Calculated properties

compound, symmetry, case, method, remark, result, measured
Mn4Co5, I4/mmm, -, GGA-PBEsol, -, bulk elastic modulus 146 GPa, -
HfZr2Ru4Ge4 (hafnium zirconium ruthenium germanide), #71, -, r²SCAN, -, crystallographic density D_x 9.693 g/cm³; average distance from each atom to its closest neighbor 2.547 Å; unit-cell parameter a 3.920 Å; unit-cell parameter b 6.959 Å; unit-cell parameter c 13.26 Å; mean Ru-site bond distance (CN = 10) 2.735 Å, -
Mg3CdZn2Se6, Cm, -, PET-MAD-S 1.6 (machine-learned potential), -, heat of formation -1.14 eV atom⁻¹, -
Sc-Pt-In compound ScPt5In2, #139, under biaxial strain of +1.5% in the (001) plane, r²SCAN, -, lattice strain Δd/d_0 of the (001) planes -1.781 %, -
Pb4S2SeTe, #160, "10% unlike-species pairs, R3m ordering", r²SCAN, -, cell volume per atom 29.3 Å³ per atom, -
Sn3Zn2Te5, R-3m, -, HSE, -, theoretical bandgap 0.00 eV, -
KMnCl3, Pm-3m, -2% biaxial strain in the (111) plane, MACE-MPA-0 (machine-learned potential), -, cell volume per atom 25.1 Å³ per atom, -
ZnHgSSe, P3m1, on the lattice of CdHgSSe, GGA-PBEsol, without LO-TO splitting, highest optical phonon frequency at Γ 241 cm⁻¹, -
La2FeGaC, P4/mmm, -, r2SCAN+rVV10, -, heat of formation -0.28 eV atom⁻¹, -
Ag2AlGaO4 (silver aluminum gallium oxide), #10, -, GGA-PBEsol, -, lowest Γ-point phonon frequency excluding acoustic modes (imaginary reported as negative) 88.87 cm⁻¹, -
Ba2SrMgTe4 (barium strontium magnesium telluride), #10, -, PET-OMat-S (machine-learned potential), -, bulk elastic modulus 33 GPa, -
Ag-Cu compound AgCu7, #187, 3 GPa, vdW-DF, -, density of states within about 0.2 eV of the Fermi energy 0.289 states/eV per atom, -
La-Al-In compound La4Al3In, #12, -, OFR2, doubtful: it includes the strain energy of another functional's geometry, heat of formation -0.49 eV atom⁻¹, -
Cd3ZnS4 (cadmium zinc sulfide), #215, -, evGW@r2SCAN, -, theoretical direct band gap 2.669 eV, -
CaCo2As2 (calcium cobalt arsenide), #139, -, HSE03, -, density of states within about 0.2 eV of the Fermi energy 0.309 states/eV per atom; spin polarization ratio near the Fermi energy 5.72 %; largest single-site spin moment (m_max) 1.038 Bohr magnetons, "ordered moment = 0.37 μB (for Co, 10 K, saturation magnetisation)"
C14Cl8S2, #14, -, r2SCAN+D3(BJ), -, hole effective mass m_h* harmonically averaged over directions 2.080 m0, -